DFT (PBE) run on Ge₃Si₂Sn (100) surface [I4̄m2, #119], 6.1 Å thick hydrogen-passivated film finished: calculated smallest direct gap = 1.105 eV
HSE06 hybrid DFT run on BeS₂Zn [R3m, #160] finished: calculated smallest direct gap = 4.598 eV
PBE0@PBE run on Janus SSeSn finished: calculated smallest direct gap = 2.680 eV
WC run on As₂Be₂Ca (112̄0) surface [P3̄m1, #164], thickness t = 5.8 Å finished: calculated smallest direct gap = 1.290 eV
r2SCAN meta-GGA run on orthorhombic SbZn (001) surface, thickness t = 12.1 Å finished: calculated smallest direct gap = 0.893 eV
rSCAN run on P-AuBr finished: calculated smallest direct gap = 1.820 eV
PBE+D3(BJ) run on Bi₂Te₃ [R3̄m, #166], nanosheet, 3L finished: calculated smallest direct gap = 0.452 eV; vs expt.: bulk Bi2Te3 (R-3m): smallest direct gap = 0.18 eV
HSE06@PBE run on ordered Sn₀.₅Ge₀.₅Se₀.₅Te₀.₅ [Pm, #6] finished: calculated smallest direct gap = 0.983 eV
HSE06@PBE run on MgZnO2 [P3m1], (11-20) surface, 9.8 Å film finished: calculated smallest direct gap = 3.861 eV; vs expt.: MgZnO2 (alloy, P63mc): band gap = 4.5 eV (film)
HSE06@PBE run on Cl₃Y [C2/m, #12], nanosheet, 1L finished: calculated smallest direct gap = 6.620 eV
HSE06 hybrid DFT run on cubic BH₄Rb (001) surface [F4̄3m, #216], thickness t = 10.4 Å finished: calculated smallest direct gap = 6.709 eV
PBE+U run on rutile O₂Ti (001) surface, thickness t = 8.8 Å finished: calculated smallest direct gap = 2.928 eV; vs expt.: bulk O2Ti (rutile, P42/mnm): smallest direct gap = 3.2 eV
HSE06@PBE run on AlO₄Ta [C2/m, #12] finished: calculated smallest direct gap = 6.233 eV
DFT-LDA run on zinc-blende AlAs [F-43m], (110) surface, 4.1 Å film finished: calculated smallest direct gap = 2.045 eV; vs expt.: bulk AlAs (F-43m): smallest direct gap = 3.13 eV
r2SCAN meta-GGA run on InN [F-43m], (110) surface, 5.3 Å film finished: calculated smallest direct gap = 0.884 eV; vs expt.: bulk InN (zincblende, F-43m): band gap = 0.61 eV (direct)
DFT-LDA run on HfNa₂O₄Zn (010) surface [C2/m, #12], thickness t = 7.8 Å finished: calculated smallest direct gap = 1.727 eV
HSE06@PBE run on ordered In₀.₅Ga₀.₅S [R3m, #160], nanosheet, 4L finished: calculated smallest direct gap = 1.546 eV
DFT-LDA run on BrInSb₂Se₄ [C2/m, #12] finished: calculated smallest direct gap = 0.965 eV; vs expt.: band gap = 1.35 eV (UV-vis diffuse reflectance)
rSCAN run on corundum-type In₂O₃ finished: calculated smallest direct gap = 2.054 eV; vs expt.: In2O3 (cubic, Ia-3): band gap = 2.8 eV (direct)
HSE06 hybrid DFT run on ordered Mg₀.₂₅Cd₀.₂₅Zn₀.₅O (112̄0) surface [P3m1, #156], thickness t = 8.4 Å finished: calculated smallest direct gap = 2.722 eV
PBE+D3 run on wurtzite AlN [P63mc], (10-10) surface, 10.8 Å film finished: calculated smallest direct gap = 2.831 eV; vs expt.: bulk AlN (2H wurtzite, P63mc): band gap = 6.3 eV (direct)
HSE06 hybrid DFT run on FISr [P4/nmm, #129] finished: calculated smallest direct gap = 5.468 eV
DFT (PBEsol) run on double perovskite Ba₂NbO₆Y finished: calculated smallest direct gap = 2.976 eV; vs expt.: band gap = 3.8 eV (powder, diffuse reflectance)
DFT-LDA run on ordered Ga₀.₅Sc₀.₅N (112̄0) surface [R3m, #160], thickness t = 9.9 Å finished: calculated smallest direct gap = 1.823 eV
HSEsol run on PbTe, (010) thin film, roughly 8 Å in thickness, outermost Te sites occupied by S finished: calculated smallest direct gap = 1.074 eV
HSEsol run on 4H-S₂Sn finished: calculated smallest direct gap = 2.158 eV; vs expt.: S2Sn (CdI2 type, P-3m1): smallest direct gap = 2.88 eV (single crystal, forbidden direct transitions, optical absorption)
HSE06@PBE run on scheelite-type NaO₄Re (001) surface, thickness t = 11.5 Å finished: calculated smallest direct gap = 5.171 eV
HSE06@PBE run on tetragonal rutile O₂Sn (001) surface, thickness t = 4.8 Å finished: calculated smallest direct gap = 2.319 eV; vs expt.: bulk O2Sn (rutile, P42/mnm): band gap = 3.7 eV
rev-vdW-DF2 run on BN [P-6m2], sheet, 1 layer finished: calculated smallest direct gap = 4.690 eV; vs expt.: BN (hexagonal (layered), P63/mmc): smallest direct gap = 6.42 eV (film, 300 K, photocurrent excitation spectroscopy)
HSE06 hybrid DFT run on GaAlAs2 [P3m1], (11-20) surface, 6.0 Å film finished: calculated smallest direct gap = 1.977 eV
DFT-LDA run on gamma-O₇Si₂Y₂ finished: calculated smallest direct gap = 4.864 eV
HSE06 hybrid DFT run on ScInN2 [R-3m], (11-20) surface, 11.5 Å film finished: calculated smallest direct gap = 1.291 eV